Computed values

PBE+U predicts that Na4CuNiF8 [I4/mcm] has a lattice parameter a of 5.674 Å and a c lattice constant of 23.45 Å.
PBE predicts that Hf2NbVGa12 [P4mm] has a lattice parameter a of 3.931 Å and a c lattice constant of 17.12 Å.
LDA gives Co2B (dicobalt boride) [I4/mcm] (under biaxial strain of +1% in the (001) plane) a lattice parameter a of 4.919 Å, a c lattice constant of 4.068 Å, a calculated density of 8.684 g cm⁻³, an average nearest-neighbor distance ⟨d_NN⟩ of 2.079 Å, a shortest Co nearest-neighbour distance of 2.101 Å and a distance from Co to its farthest first-shell neighbor of 2.600 Å. In experiments on unstrained Co2B (C16 (CuAl2 type), I4/mcm), a = 5.012, c = 4.22 Å. In experiments on unstrained Co2B (I4/mcm), the density is 8.1 g/cm³.
r2SCAN predicts that GeSi11 [C2] has a lattice parameter a of 12.20 Å, a unit cell dimension b of 5.456 Å, a c lattice constant of 7.718 Å, a calculated density of 2.600 g cm⁻³, an average nearest-neighbor distance ⟨d_NN⟩ of 2.357 Å and a lattice angle β of the conventional cell of 108.4 °.
PBEsol predicts that Cd5ZnS6 [P3m1] (under biaxial strain of -0.5% in the (0001) plane) has a lattice parameter a of 4.038 Å, a c lattice constant of 20.08 Å, a calculated density of 4.800 g cm⁻³, an average nearest-neighbor distance ⟨d_NN⟩ of 2.465 Å, a shortest S nearest-neighbour distance of 2.321 Å and a distance from S to its farthest first-shell neighbor of 2.522 Å.
PBEsol gives Ti3AlC [Pm-3m] a lattice parameter a of 4.143 Å, a calculated density of 4.265 g cm⁻³ and an average nearest-neighbor distance ⟨d_NN⟩ of 2.243 Å. Experiment gives Ti3AlC (Pm-3m) a = 4.156 Å (powder).
PBEsol predicts that WVSn2S8 [C2/m] (uniaxially strained by +1.5% along [010]) has a lattice parameter a of 12.24 Å, a unit cell dimension b of 7.703 Å, a c lattice constant of 6.508 Å, a calculated density of 4.612 g cm⁻³, an average nearest-neighbor distance ⟨d_NN⟩ of 2.394 Å and a shortest Sn nearest-neighbour distance of 2.601 Å.
rev-vdW-DF2 predicts that Sn3GeO4 [Cm] (at 2 GPa) has a lattice parameter a of 4.873 Å, a unit cell dimension b of 4.643 Å, a c lattice constant of 11.40 Å, a calculated density of 6.344 g cm⁻³, an average nearest-neighbor distance ⟨d_NN⟩ of 2.072 Å and a shortest Ge nearest-neighbour distance of 1.926 Å.
PBE predicts that TaNbO5 [Pm] (under biaxial strain of -1.2% in the (010) plane) has a lattice parameter a of 3.820 Å, a unit cell dimension b of 3.889 Å, a c lattice constant of 6.759 Å, a calculated density of 6.085 g cm⁻³, an average nearest-neighbor distance ⟨d_NN⟩ of 1.926 Å and a shortest Ta nearest-neighbour distance of 1.921 Å.
PBE gives a freestanding sheet of YInTe2Cl2 a lattice parameter a of 7.910 Å, a unit cell dimension b of 8.079 Å, an average nearest-neighbor distance ⟨d_NN⟩ of 2.683 Å, a thickness between the outermost atoms of 3.536 Å, a shortest Y nearest-neighbour distance of 2.663 Å and a distance from Y to its farthest first-shell neighbor of 3.170 Å.
PBEsol gives InGaScAlO6 [Cm] (+2.4% biaxial strain in the (001) plane) a lattice parameter a of 13.16 Å, a unit cell dimension b of 3.245 Å, a c lattice constant of 5.852 Å, a calculated density of 4.796 g cm⁻³, an average nearest-neighbor distance ⟨d_NN⟩ of 1.876 Å and a shortest O nearest-neighbour distance of 1.780 Å.
PBEsol predicts that Cd2Zn2S3Se [P3m1] (+3.6% uniaxial strain along [1-100]) has a lattice parameter a of 4.069 Å, a c lattice constant of 13.15 Å, a calculated density of 4.794 g cm⁻³, an average nearest-neighbor distance ⟨d_NN⟩ of 2.409 Å, a shortest Zn nearest-neighbour distance of 2.319 Å and a distance from Zn to its farthest first-shell neighbor of 2.444 Å.
r2SCAN predicts that KLuS2 (potassium lutetium sulfide) [R-3m] (under biaxial strain of -1.5% in the (10-10) plane) has a lattice parameter a of 3.962 Å, a c lattice constant of 21.58 Å, a calculated density of 4.781 g cm⁻³, an average nearest-neighbor distance ⟨d_NN⟩ of 2.798 Å, a shortest K nearest-neighbour distance of 3.126 Å and a distance from K to its farthest first-shell neighbor of 3.134 Å. Experimentally, unstrained KLuS2 (R-3m) has a = 3.947 Å.
r2SCAN predicts that Ta2O5 [Cmmm] has a lattice parameter a of 3.845 Å, a unit cell dimension b of 13.06 Å, a c lattice constant of 3.865 Å, a calculated density of 7.564 g cm⁻³, an average nearest-neighbor distance ⟨d_NN⟩ of 1.936 Å and a shortest O nearest-neighbour distance of 1.903 Å. When Ta2O5 (phase not stated) is measured, the density is 8.2 g/cm³ (given as specific gravity).
PBE predicts that Sc5AlN6 [C2/m] (-1% uniaxial strain along [100]) has a lattice parameter a of 9.845 Å, a unit cell dimension b of 4.492 Å, a c lattice constant of 6.294 Å, a calculated density of 4.214 g cm⁻³, an average nearest-neighbor distance ⟨d_NN⟩ of 2.177 Å and a shortest Sc nearest-neighbour distance of 2.192 Å.
PBE gives PbSnO3 (lead metastannate) [P4mm] a lattice parameter a of 4.120 Å.
PBEsol predicts that Mg2Zn2SSe3 [P3m1] has a lattice parameter a of 4.039 Å, a c lattice constant of 13.23 Å, a calculated density of 3.984 g cm⁻³, an average nearest-neighbor distance ⟨d_NN⟩ of 2.438 Å, a shortest Zn nearest-neighbour distance of 2.323 Å and a distance from Zn to its farthest first-shell neighbor of 2.465 Å.
PBEsol predicts that MgHgH3F [Amm2] (under an applied pressure of 2 GPa) has a lattice parameter a of 3.051 Å, a unit cell dimension b of 6.391 Å, a c lattice constant of 6.995 Å, a calculated density of 6.012 g cm⁻³, an average nearest-neighbor distance ⟨d_NN⟩ of 1.876 Å and a shortest H nearest-neighbour distance of 1.775 Å.
PBE predicts that ordered Zr0.4Ti0.6N [R-3m] (uniaxially strained by +2% along [1-100]) has a lattice parameter a of 3.158 Å, a c lattice constant of 37.73 Å, a calculated density of 6.129 g cm⁻³, an average nearest-neighbor distance ⟨d_NN⟩ of 2.179 Å, a shortest Zr nearest-neighbour distance of 2.257 Å and a distance from Zr to its farthest first-shell neighbor of 2.275 Å.
PBEsol gives ordered HgS0.2Se0.8 [R3m] (uniaxially strained by -1% along [0001]) a lattice parameter a of 4.322 Å, a c lattice constant of 52.28 Å, a calculated density of 7.956 g cm⁻³, an average nearest-neighbor distance ⟨d_NN⟩ of 2.623 Å, a shortest Se nearest-neighbour distance of 2.648 Å and a distance from Se to its farthest first-shell neighbor of 2.664 Å.
PBEsol gives Co2Cu [P-3m1] (under biaxial strain of +2% in the (0001) plane) a lattice parameter a of 2.515 Å, a c lattice constant of 6.033 Å, a calculated density of 9.117 g cm⁻³, an average nearest-neighbor distance ⟨d_NN⟩ of 2.427 Å, a shortest Cu nearest-neighbour distance of 2.515 Å and a distance from Cu to its farthest first-shell neighbor of 2.530 Å.
PBEsol gives L10 iron palladium (antiferromagnetic order between adjacent (001) planes) a lattice parameter a of 2.699 Å, a c lattice constant of 3.645 Å, a calculated density of 10.14 g cm⁻³ and an average nearest-neighbor distance ⟨d_NN⟩ of 2.639 Å. Experimentally, FePd (L1_0, P4/mmm) has a = 2.73, c = 3.73 Å (small primitive tetragonal cell).
PBEsol predicts that orthorhombic-I hafnium dioxide [Pbca] has a lattice parameter a of 5.135 Å, a unit cell dimension b of 5.248 Å, a c lattice constant of 10.07 Å, a calculated density of 10.31 g cm⁻³, an average nearest-neighbor distance ⟨d_NN⟩ of 2.082 Å and a closest interatomic contact involving hafnium of 2.041 Å. Measurements on it find a = 5.06, b = 10.017, c = 5.228 Å (diffraction, on the paper's own axes). Measurements on HfO2 (tetragonal, P42/nmc) find a density of 10 g/cm³.
r2SCAN gives ordered Sn0.5Ge0.5Te [C2/m] (under biaxial strain of +1.5% in the (100) plane) a lattice parameter a of 22.42 Å, a unit cell dimension b of 4.435 Å, a c lattice constant of 7.770 Å, a calculated density of 6.133 g cm⁻³, an average nearest-neighbor distance ⟨d_NN⟩ of 2.990 Å and a shortest Sn nearest-neighbour distance of 3.019 Å.
PBE predicts that rutile titania [P4_2/mnm] (under biaxial strain of +0.75% in the (001) plane) has a lattice parameter a of 4.681 Å, a c lattice constant of 2.954 Å, a calculated density of 4.096 g cm⁻³, an average nearest-neighbor distance ⟨d_NN⟩ of 1.960 Å, a shortest O nearest-neighbour distance of 1.960 Å and a distance from O to its farthest first-shell neighbor of 2.023 Å. Experimentally, unstrained TiO2 (rutile, P42/mnm) has a = 4.584, c = 2.953 Å and a density of 4.25 g/cm³.
PBE predicts that tetragonal SRO327 has a lattice parameter a of 3.971 Å, a c lattice constant of 20.44 Å, a calculated density of 5.948 g cm⁻³ and an average nearest-neighbor distance ⟨d_NN⟩ of 2.136 Å. Experiment gives it a = 3.89, c = 20.552 Å (diffraction).
PBEsol gives Na3Bi2 [C2/c] (uniaxially strained by +2.4% along [100]) a lattice parameter a of 8.695 Å, a unit cell dimension b of 8.780 Å, a c lattice constant of 8.096 Å, a calculated density of 5.366 g cm⁻³, an average nearest-neighbor distance ⟨d_NN⟩ of 3.188 Å and a shortest Na nearest-neighbour distance of 3.231 Å.
PBE+D3(BJ) predicts that ZrPtS4 [P2/m] (under biaxial strain of +1.6% in the (100) plane) has a lattice parameter a of 5.549 Å, a unit cell dimension b of 3.666 Å, a c lattice constant of 5.918 Å, a calculated density of 5.725 g cm⁻³, an average nearest-neighbor distance ⟨d_NN⟩ of 2.455 Å and a shortest Zr nearest-neighbour distance of 2.555 Å.
PBEsol gives GeSn2N4 [Pm] a lattice parameter a of 8.458 Å, a unit cell dimension b of 3.306 Å, a c lattice constant of 8.484 Å, a calculated density of 5.849 g cm⁻³, an average nearest-neighbor distance ⟨d_NN⟩ of 1.940 Å and a lattice angle β of the conventional cell of 118.8 °.
PBEsol predicts that Al2O3 (aluminium oxide) [R3m] has a lattice parameter a of 3.013 Å, a c lattice constant of 17.29 Å, a calculated density of 3.737 g cm⁻³, an average nearest-neighbor distance ⟨d_NN⟩ of 1.865 Å, a shortest Al nearest-neighbour distance of 1.740 Å and a distance from Al to its farthest first-shell neighbor of 1.989 Å. As measured, Al2O3 (phase not stated) has a density of 4 g/cm³ (fiber).
PBE+U gives Eu3PdNiAg [P2_1/m] a lattice parameter a of 6.051 Å, a unit cell dimension b of 4.474 Å, a c lattice constant of 12.04 Å and a lattice angle β of the conventional cell of 97.40 °.
PBEsol predicts that ZrTiSi2 [P21/m] has a lattice parameter a of 5.137 Å, a unit cell dimension b of 3.694 Å, a c lattice constant of 6.733 Å, a calculated density of 5.077 g cm⁻³, an average nearest-neighbor distance ⟨d_NN⟩ of 2.528 Å and a lattice angle β of the conventional cell of 91.25 °.